First-principles data

GGA-PBEsol run on Ba₃LaZn₄ (space group P4/mmm) finished: lattice parameter a = 3.904 Å, cell length c = 15.67 Å, ρ = 5.647 g/cm³, average distance from each atom to its closest neighbor = 3.333 Å
r2SCAN+rVV10 run on beta-PbO (space group Pbcm), at 2 GPa finished: lattice parameter a = 5.742 Å, unit-cell edge length b = 5.360 Å, cell length c = 4.708 Å, ρ = 10.23 g/cm³, average distance from each atom to its closest neighbor = 2.231 Å, minimum distance from Pb to its nearest neighbors = 2.231 Å; vs experimental value: PbO (Pbcm): a = 5.876 Å (diffraction, on the paper's own axes); PbO (massicot (β), Pbcm) at ambient pressure: density = 9.56 g/cm³ (synthetic)
r²SCAN run on Mg₂Zn₄S₅Te (space group P3) finished: lattice parameter a = 6.875 Å, cell length c = 6.424 Å, ρ = 3.777 g/cm³, average distance from each atom to its closest neighbor = 2.383 Å
HSE run on Fe₂Si₈As₃P₅ (space group P1), P1 order with 58% unlike pairs finished: lattice parameter a = 6.123 Å, unit-cell edge length b = 6.292 Å, cell length c = 8.602 Å, ρ = 4.011 g/cm³, average distance from each atom to its closest neighbor = 2.263 Å
r2SCAN+D3(BJ) run on HfZrV₂Se₈ (space group P2/m), at 1 GPa finished: lattice parameter a = 6.166 Å, unit-cell edge length b = 3.646 Å, cell length c = 11.83 Å, ρ = 6.266 g/cm³, average distance from each atom to its closest neighbor = 2.567 Å
r²SCAN run on LiSc₂OsO₆ (space group P2₁/c), +1.5% biaxial strain in the (001) plane finished: lattice parameter a = 5.125 Å, unit-cell edge length b = 5.416 Å, cell length c = 9.007 Å, ρ = 5.985 g/cm³, average distance from each atom to its closest neighbor = 1.997 Å, minimum distance from Li to its nearest neighbors = 1.995 Å
r²SCAN run on TiNb₅NiPt (space group Pmm2), -0.75% biaxial strain in the (100) plane finished: lattice parameter a = 5.118 Å, unit-cell edge length b = 5.076 Å, cell length c = 5.049 Å, ρ = 9.701 g/cm³, average distance from each atom to its closest neighbor = 2.587 Å, minimum distance from Pt to its nearest neighbors = 2.802 Å
r²SCAN run on BaAg2SnSe3Te (space group P1), -1% biaxial strain in the (001) plane finished: lattice parameter a = 6.669 Å, unit-cell edge length b = 6.696 Å, cell length c = 6.896 Å, ρ = 5.835 g/cm³, average distance from each atom to its closest neighbor = 2.676 Å, minimum distance from Te to its nearest neighbors = 2.676 Å
r²SCAN run on Ag₃Rh₃Ir₆Al₄ (space group Cm), at 2 GPa finished: lattice parameter a = 10.74 Å, unit-cell edge length b = 7.994 Å, cell length c = 7.223 Å, ρ = 13.63 g/cm³, average distance from each atom to its closest neighbor = 2.559 Å, minimum distance from Al to its nearest neighbors = 2.484 Å
GGA-PBEsol run on TbPt2Si2 (space group I4/mmm) finished: lattice parameter a = 4.122 Å, cell length c = 9.887 Å, ρ = 11.97 g/cm³, average distance from each atom to its closest neighbor = 2.530 Å
r²SCAN run on LaOs4As12 (space group Im-3), at 6 GPa finished: lattice parameter a = 8.471 Å, ρ = 9.828 g/cm³, average distance from each atom to its closest neighbor = 2.482 Å, minimum distance from La to its nearest neighbors = 3.222 Å, maximum distance from La to its first-shell neighbors = 3.222 Å, dilatation ΔV/V = -3.698 %; vs experimental value: LaOs4As12 (filled skutterudite, Im-3) at ambient pressure: a = 8.544 Å
r²SCAN run on Pt5PbP (space group P4/mmm) finished: lattice parameter a = 3.975 Å, cell length c = 7.289 Å, ρ = 17.50 g/cm³, average distance from each atom to its closest neighbor = 2.541 Å, minimum distance from P to its nearest neighbors = 2.432 Å, maximum distance from P to its first-shell neighbors = 2.432 Å